{"formula": "intermetallic BaCdSn", "sg": "Imm2", "xc": "r2SCAN meta-GGA", "density of states within about 0.2 eV of the Fermi energy [states/eV per atom]": 0.179}
{"formula": "ZrS3 (zirconium sulfide)", "sg": "P21/m", "case": "uniaxially strained by +2.25% along [100], zero transverse strain", "xc": "rev-vdW-DF2", "remark": "without LO-TO splitting", "highest-frequency Γ mode without LO–TO splitting [cm⁻¹]": 506, "experiment": "unstrained ZrS3 (P21/m): highest zone-centre phonon 529 cm⁻¹ (298 K, Ag mode, Raman)"}
{"formula": "Ca1 Ge1 O7 Si1 Zr1", "sg": "P1", "xc": "HSE06 hybrid DFT", "remark": "doubtful: it includes the strain energy of another functional's geometry", "mixing energy relative to CaZrSi2O7 and CaZrGe2O7 in the C2 structure [meV/atom]": 1.520}
{"formula": "cubic ZrAl3", "xc": "r2SCAN meta-GGA", "enthalpy of formation [eV/atom]": -0.51, "experiment": "ZrAl3 (D023 tetragonal (tI16), I4/mmm): formation enthalpy -206.4 kJ/mol, or -0.5348 eV/atom (298 K, solution calorimetry in liquid Al)"}
{"formula": "Cd1 Li2 Si1 Te4", "sg": "I-42m", "xc": "DFT-LDA", "directionally averaged hole effective mass (harmonic mean) [m₀]": 0.342, "shear modulus (VRH average) [GPa]": 10.71, "VRH Young's modulus [GPa]": 29.16, "C11 [GPa]": 49.63, "C12 [GPa]": 35.08}
{"formula": "At2 Cs2 K2 O1", "sg": "I4/mmm", "xc": "r2SCAN meta-GGA", "remark": "without LO-TO splitting", "highest-frequency Γ mode without LO–TO splitting [cm⁻¹]": 265}
{"formula": "intermetallic Sr2CoCu", "sg": "R3m", "xc": "DFT-LDA", "enthalpy of formation [eV/atom]": 0.11}
{"formula": "Nb3Au", "sg": "Pm-3n", "case": "+1.5% biaxial strain in the (111) plane", "xc": "r2SCAN meta-GGA", "density of states within about 0.2 eV of the Fermi energy [states/eV per atom]": 1.399, "E(ε) − E(0) [meV/atom]": 4.655, "half-trace of the in-plane stress tensor (compression negative) [GPa]": 2.946}
{"formula": "CaZn5P4 (calcium zinc phosphide)", "sg": "P-3m1", "xc": "DFT (PBEsol)", "density of states within about 0.2 eV of the Fermi energy [states/eV per atom]": 0.115}
{"formula": "SnGe8Si3", "sg": "P3m1", "xc": "DFT (PBEsol)", "remark": "without LO-TO splitting", "highest-frequency Γ mode without LO–TO splitting [cm⁻¹]": 383}
{"formula": "epsilon-TaN", "sg": "P-62m", "case": "-0.8% isotropic strain within the (0001) plane", "xc": "PET-OMat-S (machine-learned potential)", "remark": "without LO-TO splitting", "highest-frequency Γ mode without LO–TO splitting [cm⁻¹]": 685}
{"formula": "AlB2-type ZrB2", "sg": "P6/mmm", "xc": "optB86b-vdW", "density of states within about 0.2 eV of the Fermi energy [states/eV per atom]": 0.109}